Simulation summary

Crystal  Symmetry  Case  Theory  Remark  Result  measured
AuIn2  Fm-3m  -  HISS+SOC  -  theoretical band gap Eg 0.00 eV  band gap 0 eV (a metal, no gap)
ferrocene (C10H10Fe)  P2_1/c  3 GPa  rVV10  -  min. optical phonon freq. at Γ (imag. as negative) 65.74 cm-1  -
C17Fe5PdO16  P-1  -  HSE06+D3  -  theoretical band gap Eg 2.49 eV  -
BaLi2Pd  Cmcm  -  LDA  doubtful: it includes the strain energy of another functional's geometry  formation energy -0.29 eV/atom  -
Y3Si2C2  I4/mmm  -  HSE06  -  DOS within ~0.2 eV of EF 0.446 states/eV per atom  -
CdHgZn2S4  Pm  -  WC  -  volume 21.9 Å3/atom  -
Nb4Mn3Fe  Pmmm  +0.8% (010) biaxial strain  r2SCAN  -  theoretical band gap Eg 0.00 eV  -
ZrNbZn6  Cmmm  Cmmm-ordered  PBEsol  -  volume 15.3 Å3/atom  -
ZrVNbSb  I4/mmm  -  PBEsol  without LO-TO splitting  highest-frequency Γ mode without LO–TO splitting 236 cm-1  -
Pb2CoTeO6  R-3  uniaxial [0001] strain of +3.6%, laterally clamped  PET-OMat-S (machine-learned potential)  -  elastic strain energy 10.09 meV per atom; uniaxial stress σ (positive in tension) 6.364 GPa  -
BaZnSb2  P4/nmm  +0.8% (001) biaxial strain  r2SCAN  -  DOS within ~0.2 eV of EF 0.127 states/eV per atom; elastic strain energy 1.054 meV per atom; avg. in-plane stress (+ = tension) 0.701 GPa  -
molybdenum diphosphide  C2/m  -  SevenNet-l3i5 (machine-learned potential)  -  K0 171 GPa  MoP2 (Cmc21): bulk modulus 238 GPa (equation-of-state fit to compression data)